Calculated properties

We ran SCAN on SnGe2O6 in C222 (remark: doubtful) and found that its hole conductivity effective mass (directional harmonic mean) is 3.728 mₑ.

We ran PBE on BaHf2O6Sr in P4/mmm and found that its heat of formation is -3.38 eV per atom.

We ran PET-MAD-S 1.6 (machine-learned potential) on PbSiBi2 in R3m (remark: without LO-TO splitting) and found that its highest phonon wavenumber at q = 0 (without LO–TO splitting) is 246 cm⁻¹.

We ran HSE06@PBE on MgH2 (magnesium dihydride) in P42/mnm (at 16 GPa) and found that its computed minimum direct band gap is 5.985 eV.

We ran PBEsol on fluorite-type CoSi2 in Fm-3m (+0.75% biaxial strain in the (001) plane) and found that its minimum optical phonon frequency ω_min at the Γ point (imaginary modes negative) is 331.6 cm⁻¹.

When Hg2PbTe4Zn in Pmm2 is calculated with PBEsol, the volume is 35.3 Å³ per atom.

When 2H-tungsten(IV) telluride is calculated with r2SCAN+rVV10, the incompressibility is 40 GPa.

We ran PBEsol on C6Nb3Ta2V in C2/m (ε_biax = +2.25% in the (100) plane, all other strains zero) and found that its average DOS within approximately ±0.4 eV of the Fermi level is 0.415 states/eV per atom, its energy difference ΔE with respect to the unstrained lattice is 26.50 meV/atom and its average in-plane stress (tensile positive) is 16.79 GPa.

We ran PET-OMat-S+D3(BJ) (machine-learned potential) on AlIrRuTi in P4mm (at 6 GPa) (remark: without LO-TO splitting) and found that its highest phonon wavenumber at q = 0 (without LO–TO splitting) is 433 cm⁻¹.

When GaSb (F-43m) is measured, the band gap is 0.72 eV (sphalerite). We ran PBE0 on zinc-blende gallium(III) antimonide and found that its computed band gap is 1.06 eV.

When GaAl2PAs2 in P3m1 (+1% biaxial strain in the (0001) plane) is calculated with PET-OMat-S (machine-learned potential), the volume is 23.0 Å³ per atom.

In experiments on BaSn3 (P63/mmc), the volume is 30.93 Å³/atom (120 K, diffraction). When BaSn3 in Pm-3m is calculated with r2SCAN, the volume is 30.7 Å³ per atom.